Simulation summary

Calculations on ZrCo₃ (Cmcm, #63) with r2SCAN yield an average volume per atom of 13.7 Å³ per atom.
Calculations on BiSn₁₃PTe₁₃ (R3, #146) with HSEsol yield an average volume per atom of 30.7 Å³ per atom.
Calculations on Ti₂Si₂O₇ (P1̄, #2) with r2SCAN+U yield an average volume per atom of 11.1 Å³ per atom.
Calculations on TiRu₃O₈ (Immm, #71) with r2SCAN yield an average volume per atom of 10.6 Å³ per atom.
Calculations on Ag15BiAl16Se24S8 (P1) with r2SCANh yield an average volume per atom of 23.9 Å³ per atom.
Calculations on RbTl₃V₂O₇ (P3m1, #156) with r2SCAN yield an average volume per atom of 18.7 Å³ per atom.
With PBEsol, we obtain for Co₂BeAl (Fm3̄m, #225) an average volume per atom of 10.0 Å³ per atom.
With r2SCAN+rVV10, we obtain for Ag₂GeSe₂S (Cmc2₁, #36) an average volume per atom of 23.9 Å³ per atom.
Calculations on KAlOS (Cmce) with r2SCAN+rVV10 yield an average volume per atom of 20.9 Å³ per atom.
With r2SCAN, we obtain for Co₃IrSb₄S₄ (R3, #146) an average volume per atom of 17.1 Å³ per atom.
Calculations on BaTaSe₃ (P6₃/mmc, #194) with r2SCAN yield an average volume per atom of 26.7 Å³ per atom.
With r2SCAN, we obtain for stannite Cu2HgSiTe4 (I-42m) an average volume per atom of 28.0 Å³ per atom.
Calculations on Li2Sc2Zr5N8 (P-3m1) with r2SCAN yield an average volume per atom of 11.4 Å³ per atom.
With r2SCAN, we obtain for HfZr₂N₃ (P3̄m1, #164) an average volume per atom of 11.9 Å³ per atom.
Calculations on Ca2SnGeS4 (P31) with r2SCAN yield an average volume per atom of 23.7 Å³ per atom.
Calculations on Co₂OsAl₃ (P3̄m1, #164) with r2SCAN yield an average volume per atom of 12.1 Å³ per atom.
With r2SCAN, we obtain for Al₂Se₃ (aluminum selenide) (Cc, #9) an average volume per atom of 25.2 Å³ per atom. Experimentally, it has a volume of 24.63 Å³/atom (diffraction).
Calculations on ordered In₀.₅Al₀.₅Sb (I4̄2d, #122) with r2SCAN+rVV10 yield an average volume per atom of 31.7 Å³ per atom.
With r2SCAN, we obtain for Nb₄O₉(O₂) (P1, #1) an average volume per atom of 11.4 Å³ per atom.
With r2SCAN, we obtain for KBa₇Sr₇Gd(O₂)₁₆ (P1, #1) an average volume per atom of 15.6 Å³ per atom.
With HSE06, we obtain for Al7TiV7BO28 (P1) an average volume per atom of 11.1 Å³ per atom.
With r2SCANh, we obtain for TlAg₄₇S₂₄ (P2/m, #10) an average volume per atom of 20.7 Å³ per atom.
Calculations on Ni4GaSi7 (P-43m) with LDA yield an average volume per atom of 12.8 Å³ per atom.
With r2SCAN, we obtain for AgCu₃O₄ (P6̄m2, #187) an average volume per atom of 11.2 Å³ per atom.
Calculations on Hf₄In₂AlN₂ (P6₃/mmc, #194) with r2SCAN+rVV10 yield an average volume per atom of 16.9 Å³ per atom.
With HSE06, we obtain for Sr₇Sn₂₃Sb₂O₃₂ (P1, #1) an average volume per atom of 19.0 Å³ per atom.
Calculations on Ca₂Pt₃Ga (R3̄m, #166) with r2SCAN yield an average volume per atom of 18.5 Å³ per atom.
Calculations on Ba₇Ca₈Cu(O₂)₁₆ (P1, #1) with PBE0 yield an average volume per atom of 14.6 Å³ per atom.
Calculations on Rb₂MgZn₂Si₂H₁₀ (C2/m, #12) with r2SCAN yield an average volume per atom of 16.2 Å³ per atom.
Calculations on Y₂Al₂₅N₂₇ (I4̄m2, #119) with r2SCAN yield an average volume per atom of 10.9 Å³ per atom.
Calculations on Mo₂CoGa₃ (P4₁32, #213) with LDA yield an average volume per atom of 13.1 Å³ per atom.
With r2SCAN, we obtain for KBaVO₃(SeO₃) (Pbcm, #57) an average volume per atom of 17.5 Å³ per atom.